Calculated properties

HISS predicts that neutral antisite As on the Ga sublattice (AsGa) (site 4 of 8) in ordered GaAs0.875Sb0.125 in Pm (supercell of 32 atoms) has a calculated widest gap near the Fermi level of 0.659 eV and a calculated gap between filled and empty levels of 0.659 eV. DFT-r2SCAN predicts that Ge substituting for Al in LiAlSe2 in I-42d (10% Ge) has a calculated widest gap near the Fermi level of 1.687 eV and a calculated gap between filled and empty levels of 0.447 eV. Experimentally, undoped LiAlSe2 (Pna21) has a band gap of 3.6 eV (powder, optical band gap). DFT-r2SCAN predicts that a neutral Ge vacancy in CaGeO3 in R-3 (40-atom cell) has a calculated widest gap near the Fermi level of 3.381 eV and a calculated gap between filled and empty levels of 0.000 eV. HISS predicts that ordered GaSe0.75S0.25 in Pmc2_1 has a calculated widest gap near the Fermi level of 2.253 eV and a calculated gap between filled and empty levels of 2.253 eV. DFT-HSE06 gives Sb substituting for Te in Ca2TeCl2 in P-3m1 (1 in 6) (remark: doubtful: a hybrid seldom loses a moment, so this one has probably kept a false state from its start) a calculated widest gap near the Fermi level of 2.523 eV, a calculated gap between filled and empty levels of 0.000 eV, a net spin moment of the cell of 0.000 μB and a largest spin moment on one atom of 0.000 μB. DFT-HSE06 gives MnNiSe2O8 in P-3m1 (remark: not the ground state) a calculated widest gap near the Fermi level of 3.862 eV, a calculated gap between filled and empty levels of 3.862 eV and a largest spin moment on one atom of 4.643 μB. evGW@r²SCAN predicts that AgAuS2 in P2_1/c (remark: doubtful: the k-points may have missed a band edge, or a crossing of bands) has a calculated widest gap near the Fermi level of 1.516 eV and a calculated gap between filled and empty levels of 1.516 eV. LAK gives Na4AgCl5 in C2/m a calculated widest gap near the Fermi level of 3.763 eV and a calculated gap between filled and empty levels of 3.763 eV.